Calculated properties

Q: What does r2SCAN0 give for CuLa$_3$O$_2$S$_3$ [Pnma, #62] (on the r2SCAN structure)?
A: The theoretical minimum direct band gap is 2.72 eV.

When Bi2S3 (Pnma) is measured, the smallest direct gap is 1.7 eV (electrodeposited film).
Task: estimate the r2SCANh result for orthorhombic bismuth sulphide.
Answer: theoretical minimum direct band gap 2.21 eV

Q: What does HSE06 with spin-orbit coupling give for SnCu$_2$Tl$_2$S$_4$ [Ibam, #72] (on the r2SCAN structure)?
A: The theoretical minimum direct band gap is 1.39 eV.

Task: estimate the r2SCANh result for V$_2$Ba$_2$Te$_2$O$_{11}$ [P2$_1$/m, #11] (on the r2SCAN structure).
Answer: theoretical minimum direct band gap 4.37 eV

In experiments on HgCl2 (Pnma), the band gap is 4.4 eV.
Task: estimate the HSE06 with spin-orbit coupling result for corrosive sublimate [Pnma, #62] (on the r2SCAN+rVV10 structure).
Answer: theoretical minimum direct band gap 4.12 eV

When Cu3N (Pm-3m) is measured, the smallest direct gap is 1.79 eV (direct Tauc gap, N-rich film sputtered in pure N2 at 3.5 Pa, surface oxidised, transmission).
Task: estimate the DD-RSH-CAM with spin-orbit coupling result for cubic tricopper nitride (on the r2SCAN structure).
Answer: theoretical minimum direct band gap 2.07 eV

As measured, Cs3Sb2Br9 (P-3m1) has an optical gap of 2.3 eV (trigonal).
Task: estimate the HSE06 hybrid DFT result for Cs3Sb2Br9 [P-3m1].
Answer: theoretical minimum direct band gap 2.60 eV

In experiments on AgSbO3 (Fd-3m), the optical gap is 2.3 eV (at room temperature, by spectroscopic ellipsometry, on a polished pressed pellet).
Q: What does B3LYP give for pyrochlore silver metaantimonate?
A: The theoretical minimum direct band gap is 2.20 eV.

Q: What does HSE06 hybrid DFT give for InBiBa$_2$Se$_5$ [Cmc2$_1$, #36]?
A: The theoretical minimum direct band gap is 2.15 eV.

When Tl3PS4 (Pnma) is measured, the band gap is 2.0 eV (from S K emission and absorption edges, error 0.2 eV, X-ray emission and absorption).
Task: estimate the G₀W₀@PBE result for thallium tetrathiophosphate [Pnma, #62] (on the r2SCAN+rVV10 structure).
Answer: theoretical minimum direct band gap 2.92 eV

Q: What does HISS give for Ba3Bi2TeO9 [P-3c1] (on the r2SCAN structure)?
A: The theoretical minimum direct band gap is 3.68 eV.

When TlTaS3 (Pnma) is measured, the optical gap is 0.78 eV (at an unstated temperature).
Task: estimate the r2SCAN+rVV10, corrected for spin-orbit coupling result for TlTaS3 [Pnma].
Answer: theoretical minimum direct band gap 0.58 eV

As measured, DyVO4 (I41/amd) has a band gap of 3.65 eV (powder, diffuse reflectance).
Task: estimate the B3LYP result for zircon dysprosium orthovanadate (on the r2SCAN structure) (remark: 4f levels left out).
Answer: theoretical minimum direct band gap 4.77 eV

Q: What does r2SCAN0 give for manganese germanium phosphide chalcopyrite (on the r2SCAN structure)?
A: The theoretical minimum direct band gap is 3.24 eV.

Measurements on BN (hexagonal (layered), P63/mmc) find a smallest direct gap of 6.42 eV (film, 300 K, photocurrent excitation spectroscopy).
Task: estimate the HSE06 hybrid DFT result for boron nitride [F$\bar{4}$3m, #216].
Answer: theoretical minimum direct band gap 10.65 eV

Task: estimate the r2SCANh result for cupric sulfate [Pnma, #62].
Answer: theoretical minimum direct band gap 2.94 eV